First-principles data

crystal  space group  case  expt.  functional  remark  highest zone-center phonon [cm-1]
rhombohedral germanium telluride  -  (0001) in-plane biaxial strain of -0.75%  unstrained GeTe (R3m): highest zone-centre phonon = 123 cm⁻¹ (Raman)  revPBE  without LO-TO splitting  168
GaSe (gallium selenide)  -  two-dimensional (2D) nanosheet, both in-plane lattice constants changed by -1.2%  -  PBEsol  without LO-TO splitting  310
Hf4PtMg intermetallic  C2/m  -  -  SevenNet-l3i5 (machine-learned potential)  without LO-TO splitting  243
titanium ruthenium oxide TiRuO4  P-42_1m  uniaxially strained by +1% along [001], zero transverse strain  -  PBE  without LO-TO splitting  694